Simulation summary

DFT (PBEsol) gives NiCuSn2 (P21/m) a lowest optical phonon frequency at Γ (imaginary shown as negative) of 72.46 cm^-1. PET-OMat-S (machine-learned potential) gives Ti2ZrAl4O12 (R-3) (ε_[11-20] = -1.5%, uniaxial) a volume of 10.0 Å3/atom. DFT (PBEsol) gives ZnZr2O (Cmcm) a volume of 15.0 Å3/atom. MS2 gives K2SrCdSb2 (P-4m2) (on the lattice of Rb2SrCdSb2) a conduction-band effective mass of 0.11 m_0. MS0 predicts that CdTe has a volume of 34.8 Å3/atom. As measured, it has a volume of 34.01 Å³/atom (diffraction). HSE06 hybrid DFT predicts that GaMn2Nb (Fm-3m) (moments aligned ferromagnetically) has a theoretical electronic band gap of 0.00 eV. DFT (PBEsol) predicts that TaAuLi2Se2S2 (Fmm2) (same cell size and shape as Li2AgTaSe2S2) has a theoretical minimum vertical band gap of 0.978 eV. DFT (PBEsol) predicts that Ti2YAs3 (I4/mmm) (same cell size and shape as YSc2As3) has an average DOS within approximately ±0.2 eV of the Fermi level of 0.870 states/eV per atom. HSE06+D3 gives C5H10N2O7P2 (P-1) (at p = 4 GPa) a volume of 8.0 Å3/atom. Experimentally, C5H10N2O7P2 (P-1) at ambient pressure has a volume of 9.14 Å³/atom (298 K, diffraction). r2SCAN meta-GGA predicts that Al6Zn6ScY2 (Fmmm) (ε_[001] = -2.4%, uniaxial) has a volume of 17.5 Å3/atom. GAM gives Cu6Co3TiZr2 (Fmmm) an average DOS within approximately ±0.4 eV of the Fermi level of 0.386 states/eV per atom. DFT (PBEsol) gives AlMn2MoB4 (Pmmm) a net magnetization of 0.27 μ_B/atom. AM05 predicts that chalcopyrite AlAgS2 (I-42d) has a volume of 21.1 Å3/atom. When AlAgS2 (I-42d) is measured, the volume is 20.80 Å³/atom (diffraction). SevenNet-l3i5 (machine-learned potential) gives TiCoGe (Pnma) a formation enthalpy of -0.68 eV atom⁻¹. AM05 predicts that AuLa (Pm-3m) (remark: doubtful: it includes the strain energy of another functional's geometry) has a formation enthalpy of -0.71 eV atom⁻¹. PET-OMat-S (machine-learned potential) gives Pt3CoSr2Si4 (P-4m2) a Voigt–Reuss–Hill shear modulus of 42.65 GPa, a Hill-averaged Young's modulus of 113.1 GPa, an elastic stiffness constant C11 of 162.2 GPa, an elastic stiffness constant C12 of 67.30 GPa, an elastic stiffness constant C13 of 92.49 GPa and an elastic stiffness constant C33 of 149.0 GPa. HSE06 hybrid DFT predicts that TlSe-type GaInSe2 (P4/ncc symmetry prior to optimization) has a theoretical electronic band gap of 0.00 eV. WC predicts that HfCs2ClBr5 (I4mm) has a formation enthalpy of -1.87 eV atom⁻¹. HSE06+D3 gives C4H16Cl6N2Pt (Immm) (at p = 2 GPa) a longest C bond length in the first coordination shell of 1.085 Å and a volume strain εV of -14.20 %. rev-vdW-DF2 predicts that BTe (Fmm2) (+3.38% shear strain between [010] and [100]) has a strain energy of 1.232 meV atom⁻¹ and a shear stress of 0.554 GPa. WC gives ZnNi3La2Sb4 (P-4m2) an average DOS within approximately ±0.2 eV of the Fermi level of 0.404 states/eV per atom. MACE-MPA-0 (machine-learned potential) predicts that GaIn3N4 (P3m1) has a volume of 15.1 Å3/atom. B1WC gives NbBiPb2O6 (R3) a theoretical minimum vertical band gap of 3.593 eV. r²SCAN+D3(BJ) gives C12H16Cl4N2O6Pt (P-1) (at p = 2 GPa) (remark: without LO-TO splitting) a highest-frequency Γ mode without LO–TO splitting of 3663 cm^-1. r²SCAN-L gives Sb2GaP3 (Immm) (remark: doubtful: it includes the strain energy of another functional's geometry) a formation enthalpy of 0.12 eV atom⁻¹. DFT (PBEsol) predicts that USi2 (Cmmm) has a density of 10.24 g/cm^3, a mean nearest-neighbor separation of 2.668 Å, a lattice parameter a of 3.737 Å, a unit cell dimension b of 11.78 Å, a c lattice constant of 4.334 Å and a mean distance d_avg of the 12 nearest atoms from the Si site of 2.833 Å. Experimentally, USi2 (β, hexagonal, P6/mmm) has a density of 9.25 g/cm³ (X-ray). HSE06 hybrid DFT gives CoCdF5 (Immm) (↑↓↑↓ spin stacking of (001) planes) a volume of 14.4 Å3/atom. AK13 predicts that C7H3F2P (P2_1/m) (remark: doubtful) has a mh* (harmonic average over directions) of 5.157 m_0. r2SCAN meta-GGA gives ScInSe2 (R-3m) (remark: without LO-TO splitting) a highest-frequency Γ mode without LO–TO splitting of 269 cm^-1. MACE-MPA-0 (machine-learned potential) predicts that MoTiN2 (R-3m) has a formation enthalpy of -0.98 eV atom⁻¹. EAM (force field) predicts that FeCoPtNi (Pmmm) has a lowest optical phonon frequency at Γ (imaginary shown as negative) of 146.8 cm^-1. DFT (PBEsol) gives Os2PO5 (I41/amd) (-1% uniaxial strain along [001]) an average DOS within approximately ±0.4 eV of the Fermi level of 0.115 states/eV per atom and a σ (uniaxial, tension positive) of -1.334 GPa.